Al₂Ca₃As₄ in C2/c (+1.2% (010) biaxial strain) was studied in PET-MAD-S 1.6 (machine-learned potential), where its volume equals 24.7 Å³/atom. Within PBEsol, BeZnTe2 in R3m is found to have a volume of 25.0 Å³/atom. InAg₃Sr₂ in Cm (at 1 gigapascals) was studied in rev-vdW-DF2, where its volume equals 26.1 Å³/atom. Within LDA, Zr₂SbP in P6₃/mmc is found to have a volume of 20.3 Å³/atom. MoTi in I4/mmm was studied in HISS, where its volume equals 15.8 Å³/atom. Within optB88-vdW, InSrNaF₆ in P312 (at 10 gigapascals) is found to have a volume of 13.8 Å³/atom. Within AM05, IrCa₃C₄ in C2/m is found to have a volume of 15.8 Å³/atom. Zn₂Hg₂CdSe₅ in I-4m2 (+2% (001) biaxial strain) was studied in Stillinger-Weber (force field), where its volume equals 26.3 Å³/atom. CaSr₂O₃ in P-3m1 was studied in SCAN, where its volume equals 16.0 Å³/atom. Within r²SCAN+SOC, YScRuAg in P4mm is found to have a volume of 19.9 Å³/atom. Hf2P2Se in P-3m1 was studied in AM05, where its volume equals 19.6 Å³/atom. PbAl₄Ni in P4/mmm was studied in LAK (remark: doubtful: it relaxed to a cell whose proportions differ from the given one's by over 8%), where its volume equals 20.5 Å³/atom. K2NiF4-type Ca₂SiO₄ was studied in TM, where its volume equals 10.7 Å³/atom. Experiment gives Ca2SiO4 (P21/c) a volume of 12.24 Å³/atom (diffraction). AlInBAs₃ in Pmn2₁ was studied in optPBE-vdW, where its volume equals 22.0 Å³/atom. HfAg₂BeTe₃Se in P1 was studied in r2SCAN, where its volume equals 28.7 Å³/atom. Within HSE06, CoBa₃O₆ in C2/m is found to have a volume of 15.9 Å³/atom. PdAu2Sn4 in R-3m (+3% uniaxial strain along [0001]) was studied in r²SCAN+SOC, where its volume equals 23.0 Å³/atom. SnBr2 in C2/m was studied in rVV10, where its volume equals 32.1 Å³/atom. Within r²SCAN+D4, TlSrLiCl₆ in P312 is found to have a volume of 26.6 Å³/atom. SrBa in P-6m2 was studied in LDA, where its volume equals 51.2 Å³/atom. Bi₂Ca₅O₂ in P4/mmm was studied in mBEEF, where its volume equals 24.7 Å³/atom. Within PET-MAD-S 1.6+D3(BJ) (machine-learned potential), CdI2-type CaI₂ is found to have a volume of 40.1 Å³/atom. B₃N₂P in I-4m2 (at 12 gigapascals) was studied in r2SCAN, where its volume equals 7.4 Å³/atom. Y₃SbTe₂ in P-3m1 was studied in r2SCAN, where its volume equals 29.5 Å³/atom.